brownmillerite In<sub>2</sub>Sr<sub>2</sub>O<sub>5</sub> [Ima2], -1.6% uniaxial strain parallel to [100] by r2SCAN => V/N 15.5 A^3/atom [experiment: unstrained In2Sr2O5 (Ima2): volume = 15.46 Å³/atom (diffraction)]
HfBa<sub>2</sub>Se<sub>4</sub> [I4/mmm], (001) biaxial strain, ε = +1% by PBEsol+D3(BJ) => V/N 29.5 A^3/atom
InAg<sub>2</sub>Ca [P4/mmm] by HSE06 => V/N 22.9 A^3/atom
Mg3TaN3 [Cmcm], -1% biaxial strain in the (100) plane by r2SCAN+SOC => V/N 12.9 A^3/atom
HgMgTe<sub>2</sub> [P-4m2] by BLYP => V/N 37.8 A^3/atom
wurtzite BAs [P63mc], at 16 GPa by r2SCAN-L => V/N 12.5 A^3/atom [experiment: BAs (F-43m) at ambient pressure: volume = 13.63 Å³/atom (diffraction)]
AlLaGe [P6/mmm] by PBEsol => V/N 23.7 A^3/atom [experiment: AlLaGe (I41md): volume = 23.23 Å³/atom (diffraction)]
TaHfCa<sub>2</sub>Sb<sub>4</sub> [P2/m] by HSEsol => V/N 26.1 A^3/atom
MgCdZnTeSe2 [C2] by HSE06 => V/N 28.1 A^3/atom
Cu<sub>4</sub>CdLi<sub>5</sub> [Cmmm] by r2SCAN => V/N 14.3 A^3/atom
MoCuO<sub>4</sub>-III [P-1], (010) biaxial strain, ε = -4.5% by PET-OMat-S (machine-learned potential) (remark: not the ground state) => V/N 11.1 A^3/atom [experiment: unstrained MoCuO4 (P-1): volume = 11.13 Å³/atom (diffraction)]
LuSc3C2F4 [Cm] by r2SCAN+D3(BJ) => V/N 13.4 A^3/atom
AlZnPdRh [P4mm], -1.5% uniaxial strain parallel to [110] by PBEsol => V/N 13.4 A^3/atom
ReB2-type RuB<sub>2</sub> by PET-MAD-S 1.6 (machine-learned potential) => V/N 8.9 A^3/atom [experiment: RuB2 (Pmmn): volume = 8.97 Å³/atom (diffraction)]
ZnBa<sub>2</sub>O<sub>2</sub>Br<sub>2</sub> [C2/m] by LDA => V/N 22.6 A^3/atom
AlLu [Pm-3m], -0.8% uniaxial strain parallel to [001] by r2SCAN+SOC => V/N 21.2 A^3/atom
Li2YSbTe4 [P2/m] by r2SCAN => V/N 28.9 A^3/atom
Zn<sub>3</sub>CdMg<sub>2</sub>Te<sub>6</sub> [P3m1] by MACE-MPA-0+D3(BJ) (machine-learned potential) => V/N 31.3 A^3/atom
MgCuZnCdSe4 [I-4], at 4 GPa by LDA => V/N 22.2 A^3/atom
MoB3 [R-3m], +0.8% biaxial strain in the (0001) plane by HSE06 => V/N 9.1 A^3/atom
ZrSe [P4/nmm] by r2SCAN => V/N 20.9 A^3/atom
D022 Al<sub>3</sub>V [I4/mmm] by r2SCAN => V/N 14.4 A^3/atom
Mg<sub>2</sub>Rb<sub>2</sub>H<sub>4</sub>ClF [I4/mmm] by HSE06 => V/N 16.2 A^3/atom
ZnCuAgSiTe<sub>4</sub> [I-4] by r2SCAN => V/N 28.2 A^3/atom